{"formula": "SnAl₃Ru₄", "sg": "No. 229", "xc": "GGA-PBEsol", "E_form [eV/atom]": -0.50}
{"formula": "SbAlPAs", "sg": "No. 160", "xc": "HSE", "theoretical band-gap energy [eV]": 0.00}
{"formula": "LiSrP", "sg": "R-3m", "xc": "SOGGA", "V/N [Å^3/atom]": 26.0}
{"formula": "Pt₂HfS₃Se₃", "sg": "No. 156", "xc": "rVV10", "remark": "doubtful: the gap is so narrow that the bands may be inverted", "effective mass of electrons [mₑ]": 0.41}
{"formula": "Al₂CoTi₂", "sg": "No. 2", "xc": "GGA-PBEsol", "remark": "doubtful: it relaxed to a cell whose proportions differ from the given one's by over 8%", "V/N [Å^3/atom]": 14.3}
{"formula": "ordered Si₀.₅Ge₀.₂₅Sn₀.₂₅", "sg": "No. 42", "xc": "HSE", "V/N [Å^3/atom]": 25.4}
{"formula": "RuPd", "sg": "P-3m1", "xc": "RPA@r²SCAN", "E_form [eV/atom]": 0.03}
{"formula": "Zr₃LuN₄", "sg": "No. 65", "xc": "r²SCAN", "E_form [eV/atom]": -1.99}
{"formula": "GeSc₂S₄", "sg": "No. 160", "xc": "optB88-vdW", "remark": "doubtful: the gap is so narrow that the bands may be inverted", "effective mass of electrons [mₑ]": 0.75}
{"formula": "magnesium thioaluminate (MgAl₂S₄)", "sg": "No. 166", "xc": "r²SCAN+D3(BJ)", "E_form [eV/atom]": -1.44}
{"formula": "wurtzite-stannite Cu₂MgSiS₄", "observed": "volume 18.83 Å³/atom (293 K, diffraction)", "xc": "PET-MAD-S 1.6 (machine-learned potential)", "V/N [Å^3/atom]": 18.7}
{"formula": "SnHgPb₂Se₄", "sg": "No. 10", "xc": "r²SCAN+rVV10", "electronic DOS in a window of about ±0.2 eV centered on the Fermi energy [states/eV per atom]": 0.116}
{"formula": "In₂LaNaI₆", "sg": "No. 146", "xc": "HSE", "theoretical Eg (direct) [eV]": 3.483}
{"formula": "InTlYCsI₆", "sg": "No. 146", "xc": "PET-OMat-S (machine-learned potential)", "V/N [Å^3/atom]": 51.7}
{"formula": "AgPt₂Pd₂Ba", "sg": "No. 44", "xc": "SevenNet-0 (machine-learned potential)", "minimum optical phonon frequency ω_min at the Γ point (imaginary modes negative) [cm-1]": 54.90}
{"formula": "cadmium chloride (CdCl₂)", "sg": "No. 164", "xc": "r²SCAN+D3(BJ)", "remark": "doubtful: two programs disagree under rev-vdW-DF2", "length of lattice vector c [Å]": 5.802}
{"formula": "CuAuRb₂Se₂", "sg": "No. 12", "case": "+2% [001] uniaxial strain", "xc": "HSE", "theoretical Eg (direct) [eV]": 2.456}
{"formula": "nickel nitride (Ni₃N)", "sg": "No. 187", "observed": "Ni3N (P6322): formation enthalpy 0.85 kJ/mol (298 K)", "xc": "GGA-PBEsol", "E_form [eV/atom]": 0.18}
{"formula": "ordered GaP₀.₇₅As₀.₂₅", "sg": "No. 166", "case": "lattice parameters set to In₄P₃As values", "xc": "HSE", "minimum optical phonon frequency ω_min at the Γ point (imaginary modes negative) [cm-1]": -122.6}
{"formula": "GaZnMg₂Ba", "sg": "No. 107", "xc": "GGA-PBEsol", "remark": "without LO-TO splitting", "top zone-centre optical mode [cm-1]": 222}
{"formula": "PtPdBr₆", "sg": "No. 148", "case": "lattice parameters set to NiPtBr₆ values", "xc": "r²SCAN", "remark": "doubtful: a missing or small moment may come from starting with too little spin, or none", "theoretical band-gap energy [eV]": 0.00}
{"formula": "Al₅Rh₃", "sg": "No. 35", "xc": "PET-MAD-S 1.6 (machine-learned potential)", "minimum optical phonon frequency ω_min at the Γ point (imaginary modes negative) [cm-1]": -39.26}
{"formula": "Cd₂Cs₂BrCl₅", "sg": "No. 8", "xc": "r²SCAN", "minimum optical phonon frequency ω_min at the Γ point (imaginary modes negative) [cm-1]": 37.01, "mean high-frequency relative permittivity": 3.112, "direction-averaged n(0)": 1.764}
{"formula": "GdGa3O6", "sg": "R3", "xc": "PET-OMat-S (machine-learned potential)", "remark": "without LO-TO splitting", "top zone-centre optical mode [cm-1]": 632}